According to rev-vdW-DF2, Hg1 P4 Pb3 V1 (#215) (at 8 GPa) (remark: doubtful) has a density of states within about 0.2 eV of the Fermi energy of 0.475 states/eV per atom.
At the PET-OMAD-S (machine-learned potential) level, C6 Nb3 Si2 Ti1 (#156) shows a compression modulus of 191 GPa.
According to SCAN, C3 Cr2 N3 Zr4 (#99) (↑↓↑↓ spin stacking of (100) planes) has a magnetic moment of 0.03 Bohr magnetons per atom.
According to MACE-MPA-0+D3(BJ) (machine-learned potential), Li2 Nb1 O6 Ta1 (#148) (uniaxial strain ∥ [0001]: +3%) has an atomic volume of 10.9 Å³/atom.
According to PET-OMat-S (machine-learned potential), CoAgAl2 (P4/mmm) (-2.4% biaxial strain in the (001) plane) has a minimum optical phonon frequency ω_min at the Γ point (imaginary modes negative) of 77.49 cm-1.
According to PW91, Br2 Li4 Se2 Sr1 (#123) (uniaxial strain ∥ [110]: -1.5%) has a direction-averaged hole mass m_h (harmonic mean) of 0.858 m_e.
At the PBE+U level, LaGdV2O6 (P4/mmm) (at 4 GPa) (remark: not the ground state; doubtful) shows a density of states within about 0.2 eV of the Fermi energy of 0.618 states/eV per atom and a spin polarization near the Fermi level of 51.37 %.
According to PBEsol, CuPt-type In0.5Ga0.5As has a ρ of 5.461 g/cm3, an average distance from each atom to its closest neighbor of 2.498 Å, a unit-cell parameter a of 4.153 Å, a cell parameter along the c axis of 20.42 Å and a minimum distance from Ga to any other atom of 2.446 Å.
At the EAM (force field) level, Ag1 Al2 Co2 (#166) (remark: doubtful: it relaxed to a cell whose proportions differ from the given one's by over 8%) shows a C44 of 35.28 GPa, a Hill-averaged Poisson ratio of 0.342, a polycrystalline longitudinal sound velocity of 5.148 km/s, a S-wave velocity of the polycrystalline material of 2.521 km/s and a θ_D from elastic constants of 345.7 K.
According to PBE, Cr1 Mn1 O3 (#146) has an E_f of -1.81 eV atom⁻¹.
At the PBEsol level, CeO (Fm-3m) (-1% biaxial strain in the (111) plane) shows a minimum optical phonon frequency ω_min at the Γ point (imaginary modes negative) of 381.8 cm-1.
According to r2SCAN, Ni4 Si3 Sn1 V4 (#215) (remark: doubtful) has a density of states within about 0.4 eV of the Fermi energy of 0.773 states/eV per atom, a spin polarization near the Fermi level of 88.12 % and a maximum site-projected spin moment of 1.556 μB.
According to LDA, Al10 Nb1 W1 (#149) ((0001) plane strained biaxially by +1.5%, remaining dimensions unchanged) (remark: doubtful) has a density of states within about 0.4 eV of the Fermi energy of 0.315 states/eV per atom.
At the LDA level, ordered Sc0.5In0.5N (#166) shows a m_e* of 0.70 m_e.
At the AM05 level, Cs1 I6 Pt1 Rb1 (#216) (-1.6% (111) biaxial strain) shows a m_e* of 0.36 m_e.
According to PBE, La1 Lu1 O3 (#12) (uniaxial strain ∥ [010]: -0.75%) has an atomic volume of 14.8 Å³/atom.
According to PBE, In2Al2AsSb3 (R3m) has a density of states within about 0.2 eV of the Fermi energy of 0.040 states/eV per atom.
At the revPBE+D3(BJ) level, ordered LiCl0.5Br0.5 (#156) ((0001) plane strained biaxially by +2%, remaining dimensions unchanged) shows an ε_s of 4.8.
At the r2SCAN level, tetragonal Mo5Si3 (#140) shows an atomic volume of 14.2 Å³/atom. In experiments on it, the volume is 14.17 Å³/atom (diffraction).
According to r2SCAN+D3(BJ), Mg1 O2 Sn1 (#99) (remark: doubtful: it includes the strain energy of another functional's geometry) has an E_f of -1.91 eV atom⁻¹.
At the PET-OMAD-S (machine-learned potential) level, Mg3 Sn1 (#221) shows a polycrystalline shear modulus in the Voigt-Reuss-Hill approximation of 26.15 GPa, a VRH Young's modulus of 66.99 GPa, a C11 of 75.77 GPa, a C12 of 38.52 GPa, a C44 of 32.83 GPa and a Hill-averaged Poisson ratio of 0.281.
According to PBEsol, Ag1 K5 Se3 (#189) (+0.75% (0001) biaxial strain) (remark: without LO-TO splitting) has an ω_max(Γ) of 169 cm-1.
According to LDA, Al1 As1 Bi1 Ga1 (#24) has an E_f of -0.17 eV atom⁻¹.
According to PBE, Mn3Co3Pt2 (P-4m2) (+0.5% uniaxial strain along [001]) has a density of states within about 0.2 eV of the Fermi energy of 1.470 states/eV per atom, a spin polarization near the Fermi level of -7.52 %, a maximum site-projected spin moment of 3.261 μB, an E(ε) − E(0) of 0.127 meV per atom and a uniaxial tensile stress (negative in compression) of 0.554 GPa.
According to r2SCAN, PbCdS2 (I4/mcm) (at 3 GPa) has a volumetric strain of -4.542 %.
According to r2SCAN+SOC, Ba1 Hf1 O6 Sn1 Sr1 (#47) (uniaxial strain ∥ [010]: -0.8%) (remark: doubtful) has a direction-averaged hole mass m_h (harmonic mean) of 1.201 m_e.
According to PET-MAD-S 1.6 (machine-learned potential), GeSn2N4 (P21/m) has an atomic volume of 15.3 Å³/atom.
According to PBE, ordered Cd0.2Hg0.8Te (#119) has a ρ of 6.980 g/cm3, an average distance from each atom to its closest neighbor of 2.882 Å, a unit-cell parameter a of 4.725 Å, a cell parameter along the c axis of 33.09 Å and an avg. NN distance at the Te site (4 neighbors) of 2.884 Å.
According to PBE, Re1 S4 Ti1 (#187) (keeping the TiReSe4 lattice) has a magnetic moment of 0.02 Bohr magnetons per atom.
At the PBE+D3(BJ) level, ordered Sb2S1.5Te1.5 (#12) (uniaxial strain ∥ [001]: -2.4%) shows an atomic volume of 28.0 Å³/atom.
According to PBE0, O4 Se2 Ti3 (#5) (+1.5% (001) biaxial strain) has a theoretical E_g (direct) of 3.045 eV.
At the SCAN level, Ge1 La1 O8 Si1 Ta1 (#119) shows a theoretical band gap E_g of 3.42 eV.